First-principles data

trigonal CSi [P3m1], -1% equibiaxial strain in (11-20)
functional: evGW0@r²SCAN
computed band gap: 2.66 eV
lab value: unstrained CSi (phase not stated): band gap = 2.9 eV

Cu2Te3 [R-3m]
functional: DFT (LDA)
computed band gap: 0.00 eV

tetragonal BaO₃Zr [I4/mcm]
functional: vdW-DF3-opt1
computed band gap: 3.19 eV
lab value: BaO3Zr (perovskite, Pm-3m): band gap = 5.0 eV (powder, optical spectroscopy)

triclinic O₈P₂Zn₃ [P-1]
functional: GW (G₀W₀@r²SCAN)
computed band gap: 6.06 eV